MACE-MPA-0 (machine-learned potential) predicts that Ga3AlAs4 (space group Cm) (-1.5% biaxial strain in the (010) plane) has an energy relative to the unstrained structure of 4.536 meV per atom and a mean biaxial stress (tension positive) of -2.075 GPa.

DFT-PBE predicts that tetragonal Mg2HgSn2S5 (space group I4/mmm, No. 139) (with the lattice vectors of Mg2PbSn2S5) has an average nearest-neighbor distance of 2.642 Å and an avg. NN distance at the Hg site (6 neighbors) of 2.978 Å.

DFT-PBE predicts that hexagonal GaP (space group P6_3mc, No. 186) (with the lattice vectors of InP) has a bulk modulus of 19 GPa. As measured, unstrained GaP (F-43m) has a bulk modulus of 88.8 GPa (single crystal, 300 K, from single-crystal elastic constants).

DFT (LDA) predicts that trigonal ZnGe2SnO5 (space group P3m1, No. 156) has a calculated energy band gap of 0.00 eV.

PET-OMAD-S (machine-learned potential) gives MgCdZn2S4 (space group P3m1) (-2% uniaxial strain along [0001]) an atomic volume of 21.2 A^3/atom.

revPBE gives monoclinic Co3PtSiGe (space group Pm, No. 6) (with the lattice vectors of Co3NiSiGe) a N(E) within ~0.4 eV of EF of 0.752 states/eV per atom, a spin polarization near the Fermi level of -24.78 % and a max. atomic spin moment ms of 0.714 Bohr magnetons.

DFT (LDA) gives ScGa2AlO6 (space group R3) a reciprocal of the direction-averaged inverse hole effective mass of 2.181 mₑ.

DFT-r2SCAN gives Pb3ZrTi2O9 (space group P4/mmm) a reciprocal of the direction-averaged inverse hole effective mass of 0.463 mₑ.

DFT-PBEsol predicts that orthorhombic AuCuSn8 (space group C222, No. 21) (uniaxially strained by +2% along [100]) (remark: doubtful) has a N(E) within ~0.2 eV of EF of 0.470 states/eV per atom.

AM05 predicts that monoclinic HfNb2N3 (space group P2/m, No. 10) has a calculated energy band gap of 0.00 eV.

LAK gives L12 Pt3Ga (space group Pm-3m, No. 221) a N(E) within ~0.2 eV of EF of 0.694 states/eV per atom and a mean Fermi velocity ⟨vF⟩ of 3.559 10⁵ m/s.

PBE0@PBE gives AgH4YO4 (space group P2/m) a calculated energy band gap of 4.17 eV.

DFT-PBE gives tetragonal LaGe2TaO8 (space group I-4m2, No. 119) (with the lattice vectors of LaSi2TaO8) a total (electronic + ionic) dielectric constant of 15.3.

DFT-r2SCAN predicts that cubic Ni2CuSn (space group F-43m, No. 216) (under an applied pressure of 1.5 GPa) has an atomic volume of 12.9 A^3/atom. Experiment gives Ni2CuSn (Fm-3m) at ambient pressure a volume of 13.05 Å³/atom (diffraction).

r2SCAN+rVV10 gives monoclinic ScGaAl2O6 (space group Cm, No. 8) a calculated lowest direct band-gap energy E_dir of 4.644 eV.

PET-OMat-S (machine-learned potential) predicts that tetragonal MnFeNi6 (space group P4/mmm, No. 123) ((001) biaxial strain, ε = +1.6%) has an energy relative to the unstrained structure of 3.768 meV per atom and a mean biaxial stress (tension positive) of 3.255 GPa.